crystal; observed; theory; atomic volume [Å³/atom]
D023 ZrAl₃; volume = 17.34 Å³/atom (diffraction); SevenNet-0 (machine-learned potential); 17.5